Computed values

PET-OMat-S (machine-learned potential) predicts that orthorhombic Co₅Ru₃Si₂Ge₂ (#25) (remark: without LO-TO splitting) has a highest phonon wavenumber at q = 0 (without LO–TO splitting) of 418 cm^-1.

r2SCAN gives orthorhombic Sr₂HfTiO₆ (#25) a volume of 13 Å3/atom.

PBE predicts that Cu2InAlO4 (C2/m) (-1% uniaxial strain along [100]) has a calculated E_g (direct) of 1.275 eV.

Experiment gives Al (Fm-3m) a volume of 16.60 Å³/atom (diffraction). PBEsol predicts that bcc Al has a volume of 17 Å3/atom.

HSE06@PBE gives BiPO4 (Cmcm) (+2.25% biaxial strain in the (010) plane) a calculated E_g (direct) of 5.548 eV.

PBE+D3(BJ) predicts that trigonal SnNb₂S₆ (#164) (same cell size and shape as SnPt₂S₆) has a calculated bandgap of 0.0 eV.

PBE+D3(BJ) predicts that B4N3P (P-6m2) has a bulk modulus B of 105 GPa.

LDA predicts that Mg7S6Se (Imm2) has a formation energy of -1.4 eV per atom.

LDA gives orthorhombic MgZrTiO₅ (#38) (remark: doubtful) a conduction-band effective mass of 2.83 mₑ.

LDA predicts that rhombohedral CoBi₂GeO₆ (#146) ((0001)-plane biaxial strain: -1.5%) has a net magnetic moment μ of 0.3 Bohr magnetons per atom.

PBEsol gives rhombohedral CdMnSe₂ (#166) a DOS near E_F (about ±0.4 eV) of 0.164 states/eV per atom and a maximum spin magnetic moment on a single atom of 4.295 μ_B.

LDA gives Cd2Cl3Br (P3m1) a volume of 24 Å3/atom.

PBE gives Tc4Mn3B3 (Cmc21) a maximum spin magnetic moment on a single atom of 1.650 μ_B.

Stillinger-Weber (force field) predicts that trigonal HgZnS₂ (#156) ((10-10)-plane biaxial strain: -0.5%) (remark: without LO-TO splitting) has a highest phonon wavenumber at q = 0 (without LO–TO splitting) of 453 cm^-1.

PBEsol gives hexagonal WMoN₂ (#187) (ordered, space group P-6m2, 6% unlike pairs) a formation energy of -0.5 eV per atom.

PBEsol gives rhombohedral CuAlC₂O₆ (#148) ((0001)-plane biaxial strain: -0.75%) a lowest Γ-point phonon frequency excluding acoustic modes (imaginary reported as negative) of 100.6 cm^-1.